Computed values

RbBiO3 (Pm-3m), (310) surface / DFT-r2SCAN / E_surf 0.8 J m⁻²
TmN (Fm-3m) / r²SCAN+rVV10 (remark: 4f levels left out) / calculated band gap 0.5 eV
BaLaSe₂ (R-3m), spin-orbit: if heavy / DFT-r2SCAN / 300 K resistivity of 8-nm-wide square nanowires from r2SCAN, corrected for spin-orbit interaction where applicable 55.3 μΩ-cm
LaNF2 (Immm) / r²SCANh / calculated min. direct gap 2.39 eV / calculated band gap with SOC 2.23 eV / theoretical density 3.75 g/cm3 / decomposition energy (negative if stable) 268 meV per atom
beta-GaSe (P63/mmc), carriers: holes / PBEsol, with HSE06's band energies / acoustic-phonon share of the inverse hole mobility 1/μh (nearest 5%) 10 % / density of states effective mass m*d of holes from HSE06 bands 0.67 mₑ
PtSi₂ (Fm-3m), (331) facet / DFT-r2SCAN / E_surf 0.9 J m⁻²
Pt₃Al₄Si₄ (Ibam), start: r²SCAN / G0W0@r²SCAN / hot-electron lifetime at 2 eV (G0W0) 11.5 fs / λ_IMFP of electrons at an energy of 2 eV (G0W0) 4.9 nm / G0W0 quasiparticle lifetime of holes 2 eV below the Fermi level 10.0 fs / G0W0 hole inelastic mean free path at 2 eV 4.6 nm / λ_IMFP of electrons at an energy of 5 eV (G0W0) 1.6 nm
Cs₅NiO₂(O₂)₂ (P-1) / r²SCAN+U / average volume per atom 25 Å³/atom
Ni₃N (R-3c) / DFT-PBEsol / bulk elastic modulus 206 GPa
LiAl₂NbN₄ (Pmn2₁) / r²SCAN, at 0 K, by one route / spontaneous electric polarisation (Ps) 122.3 μC cm⁻²
Pd₅Si₃ (Pbam) / DFT-r2SCAN / transport spin polarization (negative if minority spins dominate) 0.00 % / minimum directional plasma frequency 4.20 eV / maximum plasma frequency over all directions 4.37 eV / ρλ product 15.1 10⁻¹⁶ Ω m² / ρ × λ (best axis) 14.4 10⁻¹⁶ Ω m² / ρλ along the worst axis 15.8 10⁻¹⁶ Ω m²
CoBe₈Ga (R3m) / DFT-r2SCAN / bulk elastic modulus 142 GPa
Sc₂ZrN₃ (I4/mmm) / DFT-r2SCAN / E_f -2.1 eV atom⁻¹
ordered BaHf₀.₂₅Ti₀.₇₅O₃ (I4mm), (310) facet / DFT-r2SCAN / E_surf 1.2 J m⁻²
vaterite-type GdBO₃ (C2/c) / DFT-r2SCAN / average volume per atom 11 Å³/atom [measured: volume = 11.34 Å³/atom (293 K, diffraction)]
Ba₂MgMoO₆ (Fm-3m) / r²SCAN+U / theoretical density 6.14 g/cm3 / decomposition energy (negative if stable) -39 meV per atom